First-principles data

| Compound | Symmetry | Method | V/N [Å^3/atom] | observed |
|---|---|---|---|---|
| orthorhombic YCl3 | Pmmn | hybrid DFT (HSE06) | 31.9 | YCl3 (C2/m): volume = 31.05 Å³/atom (diffraction) |